Li3Ag2AuAt6 in No. 157 | PET-MAD-S 1.6 (machine-learned potential) | volume: 38 Å^3/atom
Zr2ZnGa3 in R-3m | PET-MAD-S 1.6 (machine-learned potential) | Hill-averaged shear modulus GH: 83.96 GPa | Young's modulus (Voigt–Reuss–Hill average): 198.6 GPa | C11: 207.4 GPa | C12: 43.88 GPa | C13: 52.37 GPa | C33: 228.4 GPa
TiReSi in No. 189 | LDA | density of electronic states g(E) within roughly 0.2 eV on either side of the Fermi level: 0.259 states/eV per atom
LuSeO3F in P21/m | HSE06 | Lu-site bond length averaged over the 7 nearest neighbours: 2.257 Å
MgZn2Se3 in No. 119, -3% biaxial strain parallel to (001), zero out-of-plane strain | RS-DDH | theoretical energy gap: 3.1 eV
AuRhO2 in No. 194 | PBEsol | compression modulus: 193 GPa
Cs3Li3P2 in No. 166, in the Cs3Li3As2 lattice | HSE06 | average nearest-neighbor distance: 2.941 Å | P-site bond length averaged over the 3 nearest neighbours: 2.425 Å
V2Ru5Ir in No. 38 | PBEsol | volume: 13 Å^3/atom
Mo2RuNi in No. 139 | MACE-MPA-0 (machine-learned potential) | lowest ω_opt(Γ) (< 0 if imaginary): 126.4 cm⁻¹
SiO2 in No. 1 | HSE06 | theoretical energy gap: 7.6 eV; vs experimental value: SiO2 (amorphous): band gap = 8.9 eV (approximate)
RbLiHgSe2 in No. 119 | PBEsol | formation energy from the elements: -0.9 eV per atom
Pd3PtAl8 in No. 221 | EAM (force field) | volume: 18 Å^3/atom
Ca2Mg3Pd2 in No. 12, (001) plane strained biaxially by +2% | mBEEF | density of electronic states g(E) within roughly 0.2 eV on either side of the Fermi level: 0.503 states/eV per atom
SrPtWO6 in P312 | PET-OMat-S (machine-learned potential) | lowest ω_opt(Γ) (< 0 if imaginary): 110.8 cm⁻¹
chromatite (CaCrO4), at 5 gigapascals | PET-OMAD-S (machine-learned potential) | volume: 13 Å^3/atom; vs experimental value: CaCrO4 (I41/amd) at ambient pressure: volume = 13.89 Å³/atom (diffraction)
GaInAsSb in No. 156, (11-20) plane strained biaxially by +1.5% | PBE0+SOC | energy relative to the unstrained structure: 5.050 meV per atom | average in-plane normal stress (+ tensile, − compressive): 1.774 GPa